[LDA] AlGaO3 (R-3), biaxial ε_∥ = -3%, (0001) plane: calculated band gap = 4.45 eV [observed: AlGaO3 (alloy, R-3c): band gap = 6.45 eV (film, XPS energy-loss onset)]
[GGA-PBE] HfPt2SSe5, 2D form (remark: doubtful): ionization potential = 5.49 eV
[GLLB-SC] AuScSn2O6 (Pmm2): mean electron mass = 0.33 electron masses
[r²SCAN] TaV6N7 (R-3) (remark: doubtful: it includes the strain energy of another functional's geometry): energy of formation = -1.16 eV per atom
[GGA-PBEsol] ScBiO2Te (I4mm): volume = 17.8 Å³ per atom
[r²SCAN] CrN (I4/mmm): density of states within about 0.4 eV of the Fermi level = 0.163 states/eV per atom, largest spin moment on one atom = 2.514 μB [observed: CrN (NaCl type): ordered moment = 2.4 μB (for Cr, low temperature, neutron diffraction)]
[PET-MAD-S 1.6 (machine-learned potential)] SnGeO4 (Cmmm), [100] axis strained uniaxially by +1.5%: volume = 10.8 Å³ per atom
[HSE06@PBE] wurtzite ZnS (P6_3mc), biaxial ε_∥ = -1%, (0001) plane: calculated band gap = 3.23 eV [observed: unstrained ZnS (2H, P63mc): band gap = 3.91 eV (2 K, gap at Gamma)]